DFT results

Q: What does r²SCAN give for chopinite tribasic magnesium phosphate?
A: The G-modulus is 60 GPa and the E is 149 GPa.

Q: What does r²SCAN give for Ca3SiO5 (P63mc)?
A: The volume per atom is 13.6 Å^3/atom.
In the lab, Ca3SiO5 (Cm) shows a volume of 13.36 Å³/atom (diffraction).

Q: What does r²SCAN give for Ga2GeS (0 0 1) (P-4m2, #115)?
A: The γ_surf is 0.78 J/m^2.

Task: estimate the G₀W₀@r²SCAN result for RaBa12O6(O2)7 (I4/mmm, #139).
Answer: bandgap calculated with G0W0 3.64 eV

Task: estimate the r²SCAN+rVV10 result for Y3Bi2Se (yttrium bismuth selenide) (P-3m1, #164).
Answer: crystal density 7.39 g/cm^3, formation energy with respect to competing phases 18 meV/atom, cohesive energy E_c 4.89 eV per atom and D(E_F) 0.28 per eV per atom

Task: estimate the r²SCAN, Reuss's bound at 300 K result for Cs2Ba3Mo3Re2O20 (I41/a, #88).
Answer: r2SCAN-calculated K_Reuss at room temperature 34.8 GPa

Q: What does r²SCAN give for BeGa2SiN4 (I-4)?
A: The net magnetization is 0.00 Bohr magnetons per atom.

Task: estimate the r²SCAN result for defect chalcopyrite HgGa2S4 (I-4).
Answer: E_form -0.67 eV per atom

Task: estimate the r²SCAN+rVV10 result for a (1 0 3) slab of Th5Ag2Sb (thorium silver antimonide) (I4/mcm, #140).
Answer: γ_surf 1.37 J/m^2

Task: estimate the r²SCAN result for a (1 0 0) slab of Ru2TaO6 (ruthenium tantalum oxide) (P42/mnm, #136).
Answer: γ_surf 1.59 J/m^2

Task: estimate the r²SCAN+rVV10 result for ordered Hg1.5Cd0.5In1.5Ga1.5Sn2P7 (C2, #5).
Answer: crystal density 5.38 g/cm^3, formation energy with respect to competing phases 30 meV/atom and cohesive energy E_c 3.20 eV per atom

Task: estimate the r²SCAN result for delafossite AgScO2 (remark: no self-trapped carrier was found).
Answer: hole self-trapping energy 0.00 eV

Q: What does r²SCANh give for Ni6Mo2Sb2O17 (R32, #155)?
A: The volume per atom is 11.8 Å^3/atom.

Task: estimate the r²SCAN+rVV10 result for RbSiF5 (1 0 -2) (P21/c, #14).
Answer: γ_surf 0.29 J/m^2

Q: What does revTPSS give for intermetallic Rh2NbIn (I4/mmm, #139)?
A: The net magnetization is 0.00 Bohr magnetons per atom.

Task: estimate the r²SCAN result for intermetallic FeOsAl4 (0 0 1) (I41/amd, #141) (spin-unpolarized).
Answer: electron work function 2.90 eV

Q: What does r²SCAN give for Hf32CuC28S8 (P-3m1, #164)?
A: The net magnetization is 0.00 Bohr magnetons per atom.

Task: estimate the GGA-PBEsol result for Rb15Ag8Tb8CuCl48 (Fmm2, #42).
Answer: crystal density 3.69 g/cm^3 and formation energy with respect to competing phases 35 meV/atom

Q: What does r²SCAN give for Cs2NaGdHF5 (P3m1, #156)?
A: The bulk modulus B_0 is 33 GPa.

Q: What does r²SCAN give for Na3CrO4 (sodium chromium oxide) (Pmn21, #31)?
A: The volume per atom is 14.5 Å^3/atom.

Task: estimate the r²SCAN result for Ba2Sr2NiFeMo2O12 (R-3m, #166).
Answer: volume per atom 12.6 Å^3/atom

Q: What does HSEsol give for Na2Si25C24H15I (P1, #1)?
A: The net magnetization is 0.00 Bohr magnetons per atom.

Q: What does r²SCAN+rVV10 give for AgPS3 (P42/mnm)?
A: The formation energy with respect to competing phases is 21 meV/atom.

Q: What does HSE give for Ge(SeO3)(TeO3) (P213, #198)?
A: The theoretical E_gap is 5.42 eV.

Task: estimate the r²SCAN result for SrSc8As4Se6 (P2/m).
Answer: E_form -1.84 eV per atom

Task: estimate the r²SCAN result for orthorhombic molybdenum hemicarbide (1 2 1).
Answer: γ_surf 2.81 J/m^2

Task: estimate the r²SCAN+rVV10 result for CdSc7In8Te16 (cadmium scandium indium telluride) (C2/m, #12).
Answer: bulk modulus B_0 39 GPa

Task: estimate the r²SCAN result for intermetallic ZrCu4Zn (1 1 0) (F-43m, #216).
Answer: electron work function 4.48 eV

Q: What does r²SCAN+U give for FeInGaO4 (iron indium gallium oxide) (P2/m, #10)?
A: The maximum atomic magnetic moment μ_max is 3.35 Bohr magnetons, the saturation magnetic polarisation J_s is 0.00 T and the magnetic energy difference ΔE = E_other − E_FM (lowest-energy other order) is -42 meV per magnetic atom.

Task: estimate the r²SCAN+U result for Cs2CoTe3O12 (R-3m, #166).
Answer: energy cost of O2 loss 0.66 eV per molecule and relative mass loss Δm/m_0 for the first O2 release step 2.4 %

Q: What does r²SCAN give for BeSi4O9 (Ccc2, #37)?
A: The E_form is -2.98 eV per atom.

Task: estimate the r²SCAN result for intermetallic DyTiFe11 (Imm2, #44).
Answer: volume per atom 13.4 Å^3/atom